Computed values

With DFT (r2SCAN), we obtain for the (10-11) surface of BaRu2O6 (P-31m) (ending in 2 O over Ru, from the bulk band edges) an ionization energy of 5.7 eV.
With hybrid DFT (HSE06), we obtain for a (101̄1)-oriented trigonal SrZn₂P₂ surface (P3̄m1, trigonal) (top layer Zn, then P, from the bulk band edges) an ionization energy of 3.9 eV. Experiment gives SrZn2P2 (P-3m1) an ionisation energy of 5 eV (powder, photoelectron yield spectroscopy).
Calculations on a (110)-oriented orthorhombic TlHgAsS₃ surface (Cmce, orthorhombic) (top layer Tl, then S and 2 S, from the bulk band edges) with hybrid DFT (HSE06) yield an ionization energy of 5.8 eV.
With r²SCAN+rVV10, we obtain for a (111̄)-oriented monoclinic Cu₂Ga₂Te₃Se surface (C2, monoclinic) (top layer GaTe, then CuTe, from the bulk band edges) an ionization energy of 4.9 eV.
With r²SCAN+rVV10, we obtain for a (112)-oriented tetragonal ordered In₀.₅Al₀.₅Sb surface (P4̄m2, tetragonal) (top layer InAlSb₂, then InAlSb₂, from the bulk band edges) an ionization energy of 4.8 eV.
With DFT (r2SCAN), we obtain for the (010) surface of Cu2CdGeSe3S (Cm) (ending in CuSe over CdGeSeS, from the bulk band edges) an ionization energy of 5.3 eV.
Calculations on a (101̄0)-oriented hexagonal WSi₂ surface (P6₂22, hexagonal) (top layer 2 Si, then Si, from the bulk band edges) with hybrid DFT (HSE06) yield an ionization energy of 4.5 eV.
Calculations on a (101̄0)-oriented rhombohedral La₇Mo₇O₃₀ surface (R3̄, rhombohedral) (top layer 2 O (out of 5 O), then 2 O (out of 3 O), La (out of LaO), LaO, Mo, Mo (out of MoO), O, O (out of MoO), O (out of LaO), O, O (out of 3 O), 2 O, 3 O (out of 5 O) and LaMo, from the bulk band edges) with hybrid DFT (HSE06) yield an ionization energy of 4.9 eV.
With hybrid DFT (HSE06), we obtain for a (011)-oriented orthorhombic MgB₂C₂ surface (Pnnm, orthorhombic) (top layer C, then B, from the bulk band edges) an ionization energy of 4.0 eV.
Calculations on a (001)-oriented tetragonal ordered Ga₀.₅Al₀.₅Sb surface (P4̄m2, tetragonal) (top layer a half-occupied layer of Ga, then Sb, from the bulk band edges) with r²SCAN+rVV10 yield an ionization energy of 4.7 eV.
With DFT (r2SCAN), we obtain for the (33-1) surface of MgBe2S3 (Cc) (ending in S over MgBe2S, from the bulk band edges) an ionization energy of 6.7 eV.
Calculations on a (110)-oriented cubic ordered AlSb₀.₁₂₅As₀.₈₇₅ surface (F4̄3m, cubic) (top layer Al₄SbAs₃, then Al₄As₄, from the bulk band edges) with DFT (r2SCAN) yield an ionization energy of 5.4 eV.
Calculations on a (010)-oriented triclinic CrH₁₆C₈O₂Br₂ surface (P1̄, triclinic) (top layer a half-occupied layer of H, then a half-occupied layer of H and HC, from the bulk band edges) with hybrid DFT (HSE06) yield an ionization energy of 4.5 eV.
Calculations on a (001)-oriented orthorhombic SnSO₄ surface (Pnma, orthorhombic) (top layer O, then O and S, from the bulk band edges) with hybrid DFT (HSE06) yield an ionization energy of 8.2 eV.
Calculations on the (100) surface plane of lakargiite (CaZrO₃) (top layer 2 O, then CaO, from the bulk band edges) with hybrid DFT (HSE06) yield an ionization energy of 7.4 eV.
Calculations on a (001)-oriented tetragonal KNaMoO₂F₄ surface (P4/nmm, tetragonal) (top layer O, then Na, from the bulk band edges) with DFT (r2SCAN) yield an ionization energy of 8.0 eV.
Calculations on a (001)-oriented beta-ZnP₂ surface (P2₁/c, monoclinic) (top layer P, then P and ZnP, from the bulk band edges) with hybrid DFT (HSE06) yield an ionization energy of 5.4 eV.
Calculations on a (010)-oriented monoclinic Mg₃Te₂Se surface (Cc, monoclinic) (top layer Mg, then MgTeSe, from the bulk band edges) with r²SCAN+rVV10 yield an ionization energy of 6.0 eV.
With DFT (r2SCAN), we obtain for a (100)-oriented tetragonal BaPt₂S₃ surface (P4₁2₁2, tetragonal) (top layer Pt, then S, from the bulk band edges) an ionization energy of 4.6 eV.
Calculations on a (101̄)-oriented monoclinic CuNb₃O₈ surface (P2₁/c, monoclinic) (top layer 4 O, then Nb, from the bulk band edges) with DFT (r2SCAN) yield an ionization energy of 5.5 eV.
Calculations on a (111̄)-oriented monoclinic Cu₂Al₂TeS₃ surface (C2, monoclinic) (top layer Al, then 2 S, from the bulk band edges) with hybrid DFT (HSE06) yield an ionization energy of 5.9 eV.
Calculations on a (001)-oriented orthorhombic RbGd₂CuSe₄ surface (Cmcm, orthorhombic) (top layer RbCuSe, then Se, from the bulk band edges) with hybrid DFT (HSE06) yield an ionization energy of 4.6 eV.
Calculations on a (110)-oriented orthorhombic LaAuO₃ surface (Pbcm, orthorhombic) (top layer 2 O, then La, from the bulk band edges) with hybrid DFT (HSE06) yield an ionization energy of 5.6 eV.
Calculations on a (110)-oriented monoclinic NiRhBO₅ surface (Cc, monoclinic) (top layer O, then B, O and NiO, from the bulk band edges) with hybrid DFT (HSE06) yield an ionization energy of 8.0 eV.